PbCu2O2 (lead copper oxide) [I41/amd, no. 141]
functional: r2SCAN
effective mass of electrons: 0.36 m_0

ScInPo2 [P-3m1]
functional: HSE06
computed bandgap: 0.00 eV

Rh2CoGe (rhodium cobalt germanide) [I4/mmm, no. 139]
functional: PBEsol
bulk elastic modulus: 236 GPa

3R-MoS2 [R3m], +4.5% shear strain between [1-100] and [0001]
functional: non-SCC DFTB+LJ (tight binding)
computed direct band gap: 2.231 eV

NaCrSe2 [P-3m1]
functional: PBEsol
remark: doubtful
harmonic mean of the directional hole effective masses: 3.114 m_0

intermetallic Ag4IrNiAl6 [P4mm, no. 99]
functional: HISS
computed bandgap: 0.00 eV

Pd4In2SnSb (palladium indium tin antimonide) [Pm, no. 6]
functional: HSE06
enthalpy of formation: -0.67 eV/atom

Ni3CoGeSi3 [R3, no. 146]
functional: PBEsol
cell volume per atom: 11.3 Å³ per atom

LuOBr [Pmmn, no. 59]
functional: r²SCAN+D3(BJ)
volumetric mass density: 6.656 g/cm3
⟨d_NN⟩: 2.372 Å
lattice parameter a: 3.723 Å
b: 4.084 Å
cell parameter along the c axis: 8.888 Å
⟨d⟩ from the Lu site to its 4 NNs: 2.212 Å

intermetallic CaZn2Ga [R-3m, no. 166], at the lattice parameters of CaCu2Ga
functional: optB86b-vdW
DOS near E_F (about ±0.2 eV): 0.454 states/eV per atom
mean carrier speed at the Fermi energy: 6.753 10⁵ m/s

Sc2Ti2BiSb (scandium titanium bismuth antimonide) [I4mm, no. 107]
functional: LDA
DOS near E_F (about ±0.2 eV): 1.202 states/eV per atom

LiSc2RuO6 (lithium scandium ruthenium oxide) [C2/m, no. 12]
functional: PBEsol
⟨d⟩ from the Sc site to its 5 NNs: 2.080 Å

Ba3SiSe [Imma]
functional: r2SCAN
enthalpy of formation: -1.07 eV/atom

CuCd2AlTe4 (copper cadmium aluminum telluride) [I-42m, no. 121]
functional: PBEsol
cell volume per atom: 30.2 Å³ per atom

Sn3Si6C [Imm2, no. 44], (001) in-plane biaxial strain of +1%, no out-of-plane cell relaxation
functional: PBEsol
remark: doubtful: the k-mesh, or the interpolation on it, may be too coarse
DOS near E_F (about ±0.2 eV): 0.133 states/eV per atom

Si5C2Sn3 [Cm]
functional: MACE-MPA-0 (machine-learned potential)
cell volume per atom: 18.8 Å³ per atom

TiWPt2Al4 [Pmm2]
functional: r2SCAN
enthalpy of formation: -0.52 eV/atom

IrB2 (iridium boride) [Pmmn, no. 59]
functional: PBEsol
remark: without LO-TO splitting
highest optical phonon frequency at Γ: 748 cm^-1

Ag4Hf2Se5S [Pm]
functional: PET-OMat-S (machine-learned potential)
Hill-averaged shear modulus G_H: 7.99 GPa
aggregate Young's modulus Y (VRH): 22.05 GPa
ν_H: 0.381
longitudinal sound velocity v_l (polycrystalline): 2.554 km/s
polycrystalline transverse sound velocity: 1.120 km/s
Θ_D (elastic): 126.4 K

Ge2OF2 [P42/nmc, no. 137]
functional: PBE0@PBE
computed direct band gap: 4.620 eV

Ni6CoSi7 [P4/mmm], -1.5% biaxial strain in the (100) plane
functional: MGGAC
computed bandgap: 0.00 eV

CuMnO2 [P-1], +1% uniaxial strain along [100]
functional: HSE06
maximum local spin moment: 3.774 Bohr magnetons
energy difference ΔE with respect to the unstrained lattice: 0.769 meV/atom
applied uniaxial stress (σ > 0 for tension): 2.486 GPa
experimental value: unstrained CuMnO2 (triclinic low-temperature crednerite (C-1 setting), P-1): ordered moment = 3.03 μB (for Mn, 4 K, neutron powder diffraction)

PdTaF6 [Fm-3m]
functional: PBEsol
enthalpy of formation: -2.44 eV/atom

CO2 [P42/mnm], at 4 GPa
functional: r²SCAN+rVV10
Hill-averaged shear modulus G_H: 12.45 GPa
aggregate Young's modulus Y (VRH): 33.47 GPa
elastic modulus C11: 40.37 GPa
elastic modulus C12: 35.37 GPa
elastic modulus C13: 29.56 GPa
experimental value: CO2 (solid, Pa-3) at ambient pressure: Young's modulus = 13.12 GPa (80 K)